Computed values

With DFT (PBEsol), we obtain for Ge5STe4 (space group R-3m) a volume of 24.3 Å³ per atom. With r2SCAN+rVV10, we obtain for GeFBr (space group C2/m) a volume of 23.7 Å³ per atom. With DFT (PBEsol), we obtain for GaCoF6 (space group R-3) a volume of 11.8 Å³ per atom. With vdW-DF2, we obtain for β-tungsten a volume of 17.3 Å³ per atom. Experiment gives W (Pm-3n) a volume of 16.42 Å³/atom (diffraction). With DFT (r2SCAN), we obtain for ordered Ta0.75Nb0.25Ru (space group I4/mmm) (+1.6% uniaxial strain along [110]) a volume of 16.0 Å³ per atom. With PET-OMat-S (machine-learned potential), we obtain for Fe3Ti3CN5 (space group P3m1) a volume of 9.0 Å³ per atom. Calculations on KGaOSe (space group Pmm2) with DFT-LDA yield a volume of 21.6 Å³ per atom. With DFT (r2SCAN), we obtain for Al2YLaO6 (space group Imm2) (+1.6% uniaxial strain along [100]) a volume of 10.6 Å³ per atom.